Calculated properties

rutile NiF2 (P42/mnm), +2% biaxial strain in the (001) plane by DFT-PBEsol (remark: doubtful) -> average volume per atom 10.8 Å³/atom; vs experiment: unstrained NiF2 (P42/mnm): volume 11.12 Å³/atom (diffraction)
Ba2ZrTiO6 (P4/mmm), -0.5% biaxial strain in the (100) plane by DFT-PBEsol -> min. optical phonon freq. at Γ (imag. as negative) -285.7 cm⁻¹
TiC (titanium monocarbide) (P-6m2) by PET-OMat-S (machine-learned potential) -> E_f -0.18 eV per atom; vs experiment: TiC (NaCl type, Fm-3m): formation enthalpy -185 kJ/mol (298 K)
Mo2N (R-3m), +3.38% shear strain between [0001] and [1-100] by DFT-PBEsol -> near-Fermi-level density of states (DOS, window half-width ≈ 0.2 eV) 0.561 states/eV per atom, average electron speed at the Fermi level 4.141 10⁵ m/s, strain energy Es 4.587 meV/atom, shear stress σs 3.773 GPa
cubic germanium monoselenide by vdW-DF-cx -> E_f -0.30 eV per atom; vs experiment: GeSe (Pnma): formation enthalpy -0.26066 eV/atom (298.15 K)
ScNiZn2 (Fm-3m), on the lattice of TiNiZn2 by DFT (r2SCAN) -> net spin moment 0.00 μB per atom
GaSbTe3 (Immm) by DFT (LDA) (remark: doubtful: it includes the strain energy of another functional's geometry) -> E_f -0.07 eV per atom
Ta2V2CN3 (P-6m2) by DFT-PBE -> average volume per atom 10.1 Å³/atom
Ti2WRu3 (Cmmm) by DFT-PBE -> longest center-to-vertex distance in the Ti coordination polyhedron 2.678 Å
BaTiO3 (barium titanium oxide) (Pm-3m), on the lattice of SrTiO3 by DFT-PBEsol -> average electron effective mass 0.53 m_0; vs experiment: unstrained BaTiO3 (P4mm): electron mass 6.5 m_e
Mg2Cd2Zn3O7 (R3m) by LAK -> theoretical smallest valence-to-conduction band gap at the same k-point 0.523 eV
BaSrTi2O6 (Fm-3m) by DFT-PBEsol -> incompressibility 183 GPa